Task: estimate the PET-OMat-S (machine-learned potential) result for Ni2H [R-3m].
Answer: volume 7.8 Å³/atom

Task: estimate the LDA (VWN)+SOC result for RuMoV2 [Fm-3m] (remark: doubtful).
Answer: mean Fermi velocity 2.866 10⁵ m/s

Q: What does DFT (LDA) give for rutile SnO2 [P4_2/mnm] (+1% biaxial strain in the (001) plane) (remark: without LO-TO splitting)?
A: The highest zone-center phonon is 738 cm-1.
Experiment gives unstrained SnO2 (rutile, P42/mnm) a highest zone-centre phonon of 782 cm⁻¹ (single crystal, B2g, Raman active).

Task: estimate the DFT-PBEsol result for VTa2C3 [Immm].
Answer: volume 10.3 Å³/atom

Q: What does SevenNet-l3i5 (machine-learned potential) give for ordered TiGaSn0.5Ge0.5 [P4mm] (+1% uniaxial strain along [110])?
A: The energy relative to the unstrained cell is 0.445 meV/atom and the uniaxial stress, positive in tension is 0.774 GPa.

Q: What does DFT-PBE give for PtKCsF6 [F-43m] (+1% uniaxial strain along [111])?
A: The energy relative to the unstrained cell is -0.003 meV/atom and the uniaxial stress, positive in tension is -0.018 GPa.

Task: estimate the DFT-PBE result for Ni2YSi [P6_3/mmc].
Answer: largest spin moment on one atom 0.000 μB

Task: estimate the r2SCAN+rVV10 result for MoReTe4 [P-6m2].
Answer: magnetic moment 0.16 μB/atom

Q: What does DFT-HSE06 give for MnTe [P6_3/mmc] (+3.6% biaxial strain in the (0001) plane)?
A: The largest spin moment on one atom is 4.320 μB.
When MnTe (P63/mmc) is measured, the ordered moment is 4.62 μB (for Mn, at 2 K, by neutron diffraction, on a single crystal).

Q: What does DFT (LDA) give for ordered Zr0.5Hf0.5SiO4 [Imm2]?
A: The electron effective mass is 1.21 m_e.

Q: What does GW (G₀W₀@PBE) give for WSSe [R3m] (-0.75% biaxial strain in the (0001) plane)?
A: The theoretical band gap is 1.24 eV.
When WSSe (R3m) is measured, the optical gap is 1.84 eV (film, 1 layer, photoluminescence band centre).

Task: estimate the DFT-PBEsol result for CaCdO2 [P-4m2] (remark: without LO-TO splitting).
Answer: highest zone-center phonon 429 cm-1